Within HSE06@PBE, the (101̄0) face of lithium thiogallate (LiGaS₂) (P3̄m1) (18.3 Å thick film) is found to have a computed energy gap of 2.24 eV. In the lab, bulk LiGaS2 (Pna21) shows a band gap of 4.15 eV.
ordered CdSnAs₁.₅P₀.₅ (C2) was studied in r2SCAN (remark: doubtful: the gap is so narrow that the bands may be crossed or inverted), where its computed energy gap equals 0.13 eV.
Within vdW-DF2, the (112̄0) face of ordered Cd₀.₅Zn₀.₅Se (P3m1) (4.1 Å thick film) is found to have a computed energy gap of 2.17 eV. Experimentally, bulk Cd0.5Zn0.5Se (alloy, F-43m) has a band gap of 2.1 eV (experimental value quoted from Adachi's 2009 compilation).
The (101̄0) face of AuZn (P6₃/mmc) (10.2 Å thick film) was studied in rev-vdW-DF2, where its computed energy gap equals 0.00 eV. When bulk AuZn (CsCl type, Pm-3m) is measured, the band gap is 0 eV (a metal, no gap).
The (110) face of ordered Hf₀.₈Ti₀.₂N (I4/mmm) (8.9 Å thick film) was studied in r2SCAN, where its computed energy gap equals 0.00 eV.
Within r2SCAN, SrCaPt6O8 (Pm-3) is found to have a computed energy gap of 0.00 eV.
The (010) face of orthorhombic lead fluoride (3.9 Å thick film) was studied in r2SCAN, where its computed energy gap equals 5.16 eV. In experiments on bulk PbF2 (cubic, Fm-3m), the band gap is 5.0 eV.
Within HSE03, HfNiSi (F4̄3m) is found to have a computed energy gap of 0.77 eV.